Task: estimate the HSE12s result for 1T-VSe2 (+1% uniaxial strain parallel to [0001]).
Answer: largest spin moment on one atom 1.792 μB

Task: estimate the DFT-r2SCAN result for TiRu3Al2 (Cmmm, orthorhombic).
Answer: electron-phonon coupling constant λ 0.346 and electrons' mean free path at 300 K 8.622 nm

Task: estimate the DFT-HSE06 result for Al4NP2Sb (P-4m2, tetragonal).
Answer: lattice constant a 3.822 Å, lattice constant c 10.40 Å, density 3.339 g/cm³, mean distance to the nearest neighbour 2.265 Å, shortest distance from P to its first shell of neighbours 2.349 Å and longest distance from P to its first shell of neighbours 2.354 Å

Q: What does PET-OMAD-S (machine-learned potential) give for GeS2 (P42/mnm)?
A: The volume is 20 Å³/atom.
As measured, GeS2 (I-42d) has a volume of 22.88 Å³/atom (diffraction).